Task: estimate the LDA result for an atomically thin sheet of NbWTe₄ (+1% uniaxial strain along the shortest lattice vector).
Answer: energy relative to the unstrained cell 0.630 meV/atom and uniaxial stress, positive in tension 0.769 N/m

In experiments on SnO2 (P42/mnm), the formation enthalpy is -577.6 kJ/mol, or -1.995 eV/atom (298 K).
Q: What does GGA-PBE give for rutile tin dioxide?
A: The formation energy is -1.64 eV/atom.

Q: What does GGA-PBEsol give for Ge₃SSeTe (#156)?
A: The volume is 22.4 Å³/atom.

Measurements on NiO (cubic, Fm-3m) at ambient pressure find a density of 6.67 g/cm³ (298 K). Measurements on NiO (rock-salt, Fm-3m) at ambient pressure find a = 4.17 Å (paramagnetic phase, approximate).
Q: What does GGA-PBE give for bunsenite (nickel(II) oxide) (at p = 5 GPa) (remark: doubtful)?
A: The lattice constant a is 4.129 Å, the density is 7.046 g/cm³, the mean distance to the nearest neighbour is 2.065 Å, the shortest distance from O to its first shell of neighbours is 2.065 Å, the longest distance from O to its first shell of neighbours is 2.065 Å and the change in volume is -2.258 %.

In experiments on Sc3BSn (Pm-3m), a = 4.571 Å (antiperovskite).
Q: What does GGA-PBE give for Sc₃BSn (#221)?
A: The density is 4.349 g/cm³, the mean distance to the nearest neighbour is 2.521 Å, the lattice constant a is 4.656 Å and the mean distance from the Sn site to its 12 nearest neighbours is 3.292 Å.

Task: estimate the RPBE result for ordered Sn₀.₅Si₀.₅C (#156) (-1.2% isotropic strain within the (0001) plane).
Answer: mean electron effective mass 0.48 m_e

In experiments on NaAlH4 (I41/a), the volume is 11.92 Å³/atom (diffraction).
Q: What does MACE-MPA-0 (machine-learned potential) give for sodium aluminum hydride (#119)?
A: The volume is 11.8 Å³/atom.

Q: What does GGA-PBEsol give for AgMg2OH3 (P4/mmm)?
A: The density of states within about 0.2 eV of the Fermi level is 0.076 states/eV per atom.